InAlAsSb [P3m1, No. 156], (11-20) face, 10.8 Å thick film
functional: r²SCAN
electron affinity: 4.0 eV

AlN (aluminium nitride), (10-10) face, 13.6 Å thick film
functional: BLYP
electron affinity: 2.4 eV
measured: AlN (P63mc): electron affinity 1.9 eV

CdSb-type zinc monoarsenide, (010) face, 11.0 Å thick film
functional: HSE06@PBE
electron affinity: 3.9 eV

SrPbCl₄, (11-20) thin film, film thickness ~8 Å, {110}-oriented with respect to the parent cubic axes
functional: LDA
electron affinity: 3.1 eV

Mg₃SSe₂ [I-4m2, No. 119], (100) face, 8.3 Å thick film
functional: r²SCAN
electron affinity: 3.1 eV

Cd₂ZnTe₃ [P3m1, No. 156], (11-20) face, 4.6 Å thick film
functional: HSE06@PBE
electron affinity: 3.2 eV

Sc₄InN₅ [Immm, No. 71], (010) face, 9.0 Å thick film
functional: GGA-PBEsol
electron affinity: 3.3 eV

Bi₅SbTe₉ [Cm, No. 8], free-standing 2D crystal, 2 monolayers
functional: PBE0@PBE
electron affinity: 4.0 eV

YScInN₃ [C2/m, No. 12], (100) face, 14.7 Å thick film
functional: r²SCAN
electron affinity: 2.4 eV

PAsO₄ [Pnma, No. 62], free-standing 2D crystal, 1 monolayer
functional: rev-vdW-DF2
electron affinity: 4.6 eV

MgO [Fm-3m], (110) surface, 22.3 Å film
functional: PBE+D3(BJ)
electron affinity: 2.6 eV
measured: MgO (rocksalt, Fm-3m): electron affinity 0.85 eV (300 K)

GaAlAs₂ [R3m, No. 160], (11-20) face, 8.0 Å thick film
functional: GGA-PBEsol
electron affinity: 4.2 eV

SiSn [P-6m2, No. 187], (0001) face, 7.0-Å-thick slab passivated with hydrogen
functional: HSE06@PBE
electron affinity: 3.7 eV

Cu₂TeS₂Se₂ [Fmm2, No. 42], free-standing 2D crystal, 1 monolayer
functional: PBE+D3(BJ)
remark: doubtful
electron affinity: 5.0 eV

β-TaNO, (010) face, 5.1 Å thick film
functional: r2SCAN+D3(BJ)-ATM
electron affinity: 2.3 eV

InGaAl₂P₄ [Cm, No. 8], (010) face, 7.9 Å thick film
functional: GGA-PBEsol
electron affinity: 4.1 eV

InGaAsSb [R3m, No. 160], (11-20) face, 8.6 Å thick film
functional: PW91
electron affinity: 4.0 eV

WMo2S6 [Cm], sheet, 2 layers
functional: r2SCAN+D3(BJ)
remark: doubtful
electron affinity: 4.4 eV

monoclinic ZrO2 [P21/c], (010) surface, 10.5 Å film
functional: LDA
electron affinity: 1.4 eV
measured: ZrO2 (phase not stated): electron affinity 2.5 eV

Sn₂STe [R-3m, No. 166], (11-20) face, 8.5 Å thick film
functional: SCAN
electron affinity: 3.8 eV

InN [F-43m], (110) surface, 5.3 Å film
functional: LDA
electron affinity: 4.7 eV
measured: InN (P63mc): electron affinity 5.8 eV

MgZn₃O₄ [P3m1, No. 156], (11-20) face, 4.9 Å thick film
functional: GGA-PBE
electron affinity: 3.9 eV

GaAl2As3 [I-4m2], (100) surface, 4.0 Å film
functional: GGA-PBE
electron affinity: 3.7 eV

wurtzite zinc(II) selenide [P6₃mc, No. 186], (11-20) face, 4.0 Å thick film
functional: GGA-PBEsol
electron affinity: 3.2 eV
measured: ZnSe (cubic, F-43m): electron affinity 4.09 eV

GaAl₄P₅ [I-4, No. 82], (100) face, 4.4 Å thick film
functional: GGA-PBE
electron affinity: 5.0 eV

β-gallium(II) telluride, free-standing 2D crystal, 2 monolayers
functional: MS2
electron affinity: 4.1 eV

Mg4ZnO5 [C2/m], (100) surface, 17.2 Å film
functional: HSE06@PBE
electron affinity: 3.9 eV

InP (indium(III) phosphide), (110) face, 10.4 Å thick film
functional: GGA-PBEsol
electron affinity: 4.2 eV
measured: electron affinity 4.4 eV ((110) face, derived from the photoelectric threshold)

NaBiCl₄ (sodium tetrachlorobismuthate) [C2/m, No. 12], free-standing 2D crystal, 2 monolayers
functional: LDA
electron affinity: 5.1 eV

B2Te5 [I4/m], (100) surface, 16.0 Å film
functional: GGA-PBE
electron affinity: 4.4 eV

CdCl2-type nickel diiodide [R-3m, No. 166], free-standing 2D crystal, 2 monolayers
functional: PBE+D3(BJ)
remark: not the ground state
electron affinity: 5.0 eV

vacancy-ordered double perovskite rubidium hexachlorostannate(IV), (111) face, 5.8 Å thick film
functional: r²SCAN
electron affinity: 3.8 eV